| Formula | Symmetry | Case | Method | Computed band gap [eV] | experiment |
|---|---|---|---|---|---|
| orthorhombic tin telluride (SnTe) | Pnma | under 1 GPa pressure | hybrid DFT (HSE06) | 0.3 | SnTe (phase not stated): band gap = 0.3 eV (8e+20 carriers per cm³, 4.2 K, p-type, tunnelling) |
| cubic calcium lead fluoride (Ca3PbF8) | Pm-3m | (001) plane strained biaxially by -0.8% | DFT (r2SCAN) | 5.5 | - |
| 4H-SiC | P63mc | - | DD-RSH-CAM | 3.4 | band gap = 3.2 eV (4H, indirect) |
| tetragonal Sc-Ru-Co compound Sc2RuCo | P4/mmm | - | BEEF-vdW | 0.0 | - |
| tetragonal lanthanum palladium lead silicide (LaPdPb2Si) | I4mm | using the LaPdGe2Si cell parameters | DFT (LDA) | 0.0 | - |
| trigonal MgZn5S4Se2 | P3m1 | +2% biaxial strain in (0001), no Poisson relaxation | optPBE-vdW | 1.3 | - |
| orthorhombic ordered Ta1.5Nb2.5Au | Amm2 | under 4 GPa pressure | vdW-DF-cx | 0.0 | - |
| orthorhombic ordered Sc0.25In0.5Al0.25N | Cmmm | -3% strain along the [001] axis, no transverse cell relaxation | DD-RSH-CAM | 2.4 | - |
| monoclinic As2SO6 | C2/c | - | DFT (r2SCAN) | 4.2 | - |
| tetragonal ordered In0.5Ga0.5P | P-4m2 | m/n superlattice, m = 4, n = 4 | hybrid DFT (HSE06) | 1.8 | In0.5Ga0.5P (alloy): band gap = 1.99 eV (13 K, direct) |
| tetragonal indium gallium aluminum phosphide (In2Ga3AlP6) | P-4m2 | - | DD-RSH-CAM | 2.1 | - |
| tetragonal WOCl4 | I4 | +1% biaxial strain in (001), no Poisson relaxation | hybrid DFT (HSE06) | 2.6 | - |
| ScGa5N6 | P-4m2 | - | r²SCAN50 | 5.8 | - |
| tetragonal ordered Mg0.5Zn0.5S | I-42d | under 1 GPa pressure | hybrid DFT (HSE06) | 4.0 | - |
| MgZn3S4 | C2/m | on the lattice of MgCd3S4 | DFT (r2SCAN) | 1.6 | Zn0.75Mg0.25S (alloy, P63mc): band gap = 3.95 eV (film, 300 K, optical transmission) |
| tetragonal Mo-Pt-Au compound MoPt2Au | P4/mmm | using the MoPt2Cu cell parameters | DFT (r2SCAN) | 0.0 | - |